DFT results

According to DFT-r2SCAN, AlB2-type HfB2 (P6/mmm) (+3% uniaxial strain along [0001]) has a lattice constant a of 3.118 Å, a lattice constant c of 3.583 Å, a density of 11.02 g/cm³, a mean distance to the nearest neighbour of 2.047 Å, a shortest distance from B to its first shell of neighbours of 1.800 Å and a longest distance from B to its first shell of neighbours of 1.800 Å. Experiment gives unstrained HfB2 (P6/mmm) a density of 11.2 g/cm³ (ceramic, bulk density). Experiment gives unstrained HfB2 (hexagonal, P6/mmm) a = 3.141 Å.
At the PET-OMat-S (machine-learned potential) level, Ag7Cu3 (C2/m) shows a formation energy of 0.05 eV per atom.
At the SevenNet-0 (machine-learned potential) level, Al5Zn (Cmmm) (remark: without LO-TO splitting) shows a highest zone-center phonon of 225 cm⁻¹.
At the EV93 level, Pb4Se3Te (R3m) shows a computed band gap of 1.06 eV.
At the PET-MAD-S 1.6 (machine-learned potential) level, RuBaO3 (P6_3mc) (+1.5% biaxial strain in the (10-10) plane) shows a volume of 15.0 Å³ per atom. In experiments on unstrained RuBaO3 (R-3m), the volume is 13.78 Å³/atom (diffraction).
At the DFT-PBEsol level, Ir2PdZn5 (I4/mmm) shows a density of states within about 0.2 eV of the Fermi level of 0.268 states/eV per atom.
At the DFT-r2SCAN level, Cu3RuNi (Imm2) shows a lattice constant a of 2.523 Å, a lattice constant b of 3.642 Å, a lattice constant c of 12.77 Å, a density of 9.916 g/cm³, a mean distance to the nearest neighbour of 2.503 Å and a shortest distance from Cu to its first shell of neighbours of 2.479 Å.
At the DFT-r2SCAN level, Fe5CoPt4 (Cmmm) shows a density of states within about 0.2 eV of the Fermi level of 0.708 states/eV per atom, a spin polarisation near the Fermi level of -57.27 % and a largest spin moment on one atom of 3.169 μB.
At the r2SCAN+D3(BJ) level, PtSn2Ta2S10 (P-3m1) shows a volume of 20.7 Å³ per atom.
At the DFT-PBEsol level, RuPbO3 (Pnma) shows a volume of 12.1 Å³ per atom.
At the HISS level, Ni6GaZr (P4/mmm) shows a volume of 11.8 Å³ per atom.
According to DFT-PBEsol, AlB5N6 (P3m1) (at 3 GPa) has a static dielectric constant of 8.0.